rVV10 gives CF4 (space group C2/c) a calculated band-gap energy of 9.01 eV.
DFT-HSE06 predicts that B20 PtAl (space group P213) (-1.6% uniaxial strain along [001]) has a calculated band-gap energy of 0.00 eV. When unstrained PtAl (cubic chiral B20 (FeSi type), P213) is measured, the band gap is 0 eV (metallic, no gap).
DFT-r2SCAN predicts that La8W2Te4SeS (space group C2/m) (on the lattice of La8Sb2Te4SeS) has a calculated band-gap energy of 0.00 eV.
DFT-PBEsol gives Ti2Pb (space group Cmcm) a calculated band-gap energy of 0.00 eV.
OFR2 predicts that VPdAu (space group Pmmm) (+1% uniaxial strain along [001]) has a calculated band-gap energy of 0.00 eV.
DFT-PBEsol predicts that CaMn2C2 (space group Fddd) (spins alternating (010) planes) has a calculated band-gap energy of 0.00 eV.
DFT-HSE06 predicts that Ga2AsSb (space group P3m1) (constrained to the Ga2PSb lattice) has a calculated band-gap energy of 0.17 eV. In the lab, unstrained GaAs0.5Sb0.5 (alloy, F-43m) shows a band gap of 0.81 eV.
DFT-r2SCAN predicts that Ga3AsTe3 (space group R3m) (at p = 3 GPa) has a calculated band-gap energy of 0.00 eV.